Simulation summary

Compound & Space group & System & Theory & Remark & Result & experiment \\
\hline
Ba1 O6 Pb1 Zr2 & P4/mmm & +1.6% uniaxial strain along [001] & DFT (PBEsol) & - & lattice constant a 4.150 Å; length of lattice vector c 8.456 Å; crystal density 7.103 g/cc; average nearest-neighbour interatomic distance 2.255 Å; smallest first-neighbour distance of zirconium 2.075 Å; longest Zr–neighbour distance in the first coordination sphere 2.136 Å & - \\
Ga2 Sr1 & P6/mmm & - & PET-OMat-S (machine-learned potential) & - & atomic volume 26.4 Å³ per atom & - \\
Al3 As2 In1 P2 & Pmm2 & at 1 GPa & DFT (r2SCAN) & - & atomic volume 22.6 Å³ per atom & - \\
C3 Nb1 Ta2 & P-3m1 & - & PET-OMat-S (machine-learned potential) & - & second-order elastic constant C44 210.2 GPa & - \\
Al1 Ga2 In3 N6 & Cm & - & DFT (PBE) & - & me* 0.11 m_e & - \\
I2 In1 Na1 O6 & Pc & +1.5% biaxial strain in the (001) plane & HSE06@PBE & - & calculated band gap 1.69 eV & - \\
alpha-quartz SiO2 & - & +3.6% biaxial strain in the (0001) plane, other dimensions held & HSE06@PBE & - & calculated band gap 7.44 eV & unstrained SiO2 (quartz, P3121): band gap = 9.0 eV (approximate) \\
Bi3 In4 Sb1 & Amm2 & -0.8% uniaxial strain along [010] & DFT (PBEsol) & - & near-Fermi-level density of states (DOS, window half-width ≈ 0.2 eV) 0.280 states/eV per atom; E_strained − E_unstrained 0.186 meV atom⁻¹; applied uniaxial stress (σ > 0 for tension) -0.189 GPa & - \\
La2AgZnSb4 & P-4m2 & -2% biaxial strain in the (001) plane & RPBE & - & atomic volume 27.4 Å³ per atom & - \\
Cd3 Pb1 Se1 Te4 Zn1 & C222 & - & HSE06@PBE & - & calculated band gap 0.66 eV & - \\
PdAuSn8 & C222 & - & MACE-MPA-0 (machine-learned potential) & - & lowest zone-center optical phonon frequency (negative if imaginary) 27.56 cm^-1 & - \\
B2 CoAl & - & at 9 GPa & CHGNet 0.3.0 (machine-learned potential) & - & atomic volume 11.1 Å³ per atom & - \\
CaLaAuSi3 & Amm2 & - & DFT (r2SCAN) & - & E_f -0.73 eV per atom & - \\
Mg2OsH6 & Fm-3m & +3% biaxial strain in the (111) plane, other dimensions held & DFT (PBEsol) & without LO-TO splitting & highest optical phonon frequency at Γ 2062 cm^-1 & - \\
Mo2 Si4 V1 Zr1 & Pmm2 & on the lattice of ZrTiMo2Si4 & DFT (PBE) & - & average nearest-neighbour interatomic distance 2.589 Å; ⟨d⟩ from the V site to its 12 NNs 2.852 Å & - \\
β-GaS & - & +1% biaxial strain in the (0001) plane & HSE06@PBE & - & calculated direct band gap 2.190 eV & unstrained GaS (P63/mmc): smallest direct gap = 2.92 eV (modulated reflectance at room temperature) \\